Simulation summary

Crystal; Symmetry; System; Functional; Remark; net magnetic moment μ [μB/atom]; experiment
sodium cobalt boride NaCo₃B; P6/mmm; -; DFT (PBE); -; 0.62; -
3C-barium ruthenate; -; shear strain of +1.5% between the [110] and [001] directions; DFT (PBEsol); -; 0.25; unstrained BaRuO3 (3C cubic perovskite, Pm-3m): saturation moment per atom = 0.16 μB
Li2Mn3GaO6; C2; -; r2SCAN meta-GGA; -; 0.42; -
EuCO₃ (europium(II) carbonate); R3m; external pressure of 3 GPa; DFT (PBE); -; 1.40; -
cobalt palladium lead germanide Co₅Pd₃Pb₂Ge₂; Pmm2; external pressure of 4.5 GPa; DFT (PBE); -; 0.21; -
PbCr₂GeI₂; -; two-dimensional crystal; DFT (PBEsol); -; 1.36; -
CrWVO6; P-421m; -; DFT (PBE); -; 0.55; -
Fe-Co-Ni compound Fe₃Co₃Ni₄; P4mm; uniaxial strain ∥ [001]: +2%; DFT (PBEsol); doubtful; 1.01; unstrained Fe3Co3Ni4 (alloy, Fm-3m): saturation moment per atom = 1.459 μB (saturation magnetisation from 60-300 K extrapolated to 0 K)
Co2AgSn; Fm-3m; -; DFT (PBEsol); not the ground state; 0.51; -
Lu2CoGe4; Cmcm; -; DFT (PBE); -; 0.00; -
WCrO3F2; P21/m; -; r2SCAN meta-GGA; -; 0.57; -
Eu-Sc-Al compound EuScAl₈; C2/m; -; DFT-LDA; -; 0.68; -
Sr3Ni2O6; R-3c; -; r2SCAN meta-GGA; -; 0.18; -
Mn-Ru-Al compound MnRu₂Al; I4/mmm; -; HSE06 hybrid DFT; -; 0.00; -
CsFeS2; Immm; -; DFT (PBE); doubtful: it relaxed to a cell whose proportions differ from the given one's by over 8%; 0.00; -
Fe-Co compound FeCo₂; P6̄m2; external pressure of 8 GPa; DFT-LDA; -; 0.49; -
MnPt4Ni3; P4mm; -; DFT (PBEsol); -; 0.78; -
HoB2; P6/mmm; +2% biaxial strain in the (0001) plane; r2SCAN meta-GGA; -; 1.33; unstrained HoB2 (P6/mmm): saturation moment per atom = 3.003 μB (single crystal, 2 K, SQUID magnetization at 5 T along the easy axis)
lithium chromium nickel oxide Li₂CrNiO₄; Imma; -; PBE+U; -; 0.50; -
cementite (iron carbide); Pnma; -; RPBE; -; 1.45; saturation moment per atom = 1.2 μB (cementite, 291 K, average per Fe atom at 18 C)
Fe5Co3; Cmmm; -; DFT (PBE); -; 2.25; -
Fe-Pd-Pt-Ni compound FePd₂PtNi₄; P4mm; keeping the FeCo₂PtNi₄ lattice; DFT (PBE); -; 0.75; -
Ag6Cr2GeF18; P321; -; r2SCAN meta-GGA; -; 0.15; -
lithium calcium manganese oxide Li₂CaMn₃O₈; R3̄m; -; HSE06 hybrid DFT; -; 0.64; -
kagome LuMn6Sn6; P6/mmm; -1% biaxial strain in the (0001) plane; WC; -; 1.01; -
barium iron oxide Ba₃Fe₂O₆; I4/mmm; -; r2SCAN meta-GGA; -; 0.00; -
Y-Cr-Ni compound YCr₂Ni₃; P6/mmm; -; DFT (PBE); -; 0.00; -
NdSe (neodymium monoselenide); Fm3̄m; keeping the NdTe lattice; LDA (VWN); -; 1.92; -
manganese iron silicide Mn₃FeSi₄; R3; -; DFT (PBEsol); -; 0.34; -
sodium cobalt fluoride NaCoF₃; Cmcm; -; DFT (PBE); -; 0.60; -
NiCrO₄ (nickel chromate); Pnma; -; DFT (PBE); -; 0.33; -
L10 NiPt; P4/mmm; -; DFT-LDA; doubtful; 0.17; Ni0.5Pt0.5 (alloy, Fm-3m): saturation moment per atom = 0.22 μB (average moment per atom)